Computed values

We ran MACE-MPA-0+D3(BJ) (machine-learned potential) on Ga2AlP2As (P3m1) (remark: without LO-TO splitting) and found that its top zone-centre optical mode is 426 cm^-1.

We ran PBEsol on In4PAs3 (P-43m) (+1.6% uniaxial strain along [111]) (remark: without LO-TO splitting) and found that its top zone-centre optical mode is 291 cm^-1.

When scandium indium oxide (ScInO3) (R3c) is calculated with PBEsol (remark: without LO-TO splitting), the top zone-centre optical mode is 624 cm^-1.

We ran PBE on hcp elemental cadmium (+2.25% uniaxial strain along [11-20], other dimensions held) (remark: without LO-TO splitting) and found that its top zone-centre optical mode is 125 cm^-1.

As measured, unstrained AgInSe2 (I-42d) has a highest zone-centre phonon of 219 cm⁻¹ (single crystal, polarised far-infrared reflectivity at room temperature). When chalcopyrite AISe (I-42d) (+2% biaxial strain in the (001) plane) is calculated with PBEsol (remark: without LO-TO splitting), the top zone-centre optical mode is 203 cm^-1.

Experiment gives ZnO (P63mc) a highest zone-centre phonon of 551.7 cm⁻¹ (single crystal, 10 K, inelastic neutron scattering). When ZnO (F-43m) is calculated with rigid-ion Morse (force field) (remark: without LO-TO splitting), the top zone-centre optical mode is 472 cm^-1.

When intermetallic Fe2Co3Ni3 (P4mm) is calculated with SevenNet-0 (machine-learned potential) (remark: without LO-TO splitting), the top zone-centre optical mode is 251 cm^-1.

When Mg6Zn2CN (P4/mmm) is calculated with PBE (remark: without LO-TO splitting), the top zone-centre optical mode is 584 cm^-1.

When ordered W0.5Mo0.5N (Pmm2) (+3% biaxial strain in the (001) plane) is calculated with PET-OMAD-S (machine-learned potential) (remark: without LO-TO splitting), the top zone-centre optical mode is 548 cm^-1.

When ordered Ge0.5Si0.5S2 (P-4m2) is calculated with LDA (remark: without LO-TO splitting), the top zone-centre optical mode is 614 cm^-1.

When intermetallic FeMn2Ni (P4/mmm) is calculated with SevenNet-l3i5 (machine-learned potential) (remark: not the ground state; doubtful: it relaxed to a cell whose proportions differ from the given one's by over 8%; without LO-TO splitting), the top zone-centre optical mode is 236 cm^-1.

Experiment gives FeSi (cubic B20, P213) at ambient pressure a highest zone-centre phonon of 454 cm⁻¹ (single crystal, 4 K, far-infrared reflectivity). We ran LDA on epsilon-FeSi (P213) (at 6 GPa) (remark: without LO-TO splitting) and found that its top zone-centre optical mode is 506 cm^-1.